DFT results

compound, symmetry, case, theory, remark, result, measured
ScTiMn4, F-43m, -1% biaxial strain in the (111) plane, r²SCAN, doubtful, D(E) averaged from about 0.2 eV below to about 0.2 eV above EF 0.618 states/eV per atom; spin polarization near the Fermi level 56.88 %; maximum local spin moment 2.089 μB; strain energy Es 1.394 meV atom⁻¹; half-trace of the in-plane stress tensor (compression negative) -0.922 GPa, -
V2Sn, I4/mmm, +1% biaxial strain in the (100) plane, GGA-PBEsol, -, D(E) averaged from about 0.2 eV below to about 0.2 eV above EF 0.662 states/eV per atom; average vF 3.298 10⁵ m/s; strain energy Es 2.290 meV atom⁻¹; half-trace of the in-plane stress tensor (compression negative) 2.424 GPa, -
SnCSi, No. 156, -, HSE, -, D(E) averaged from about 0.2 eV below to about 0.2 eV above EF 0.242 states/eV per atom, -
RuRh₇, No. 225, -, r²SCAN, doubtful, D(E) averaged from about 0.2 eV below to about 0.2 eV above EF 1.243 states/eV per atom, -
WReS₃Se, No. 156, -, r2SCAN+rVV10, -, D(E) averaged from about 0.2 eV below to about 0.2 eV above EF 0.464 states/eV per atom, -
RhPtAl₂, No. 47, -, LDA, -, D(E) averaged from about 0.2 eV below to about 0.2 eV above EF 0.275 states/eV per atom; average vF 7.772 10⁵ m/s, -
Sr₂Cr₃As₂O₂, No. 119, -3% biaxial strain in the (001) plane, HSE, -, D(E) averaged from about 0.2 eV below to about 0.2 eV above EF 0.232 states/eV per atom; spin polarization near the Fermi level 30.66 %; maximum local spin moment 3.553 μB; strain energy Es 17.86 meV atom⁻¹; half-trace of the in-plane stress tensor (compression negative) -5.460 GPa, "unstrained Sr2Cr3As2O2 (I4/mmm): ordered moment 3.1 μB (for Cr, 4 K, neutron powder diffraction)"
RuZn₂Ge, No. 194, -, r2SCAN+rVV10, -, D(E) averaged from about 0.2 eV below to about 0.2 eV above EF 0.475 states/eV per atom, -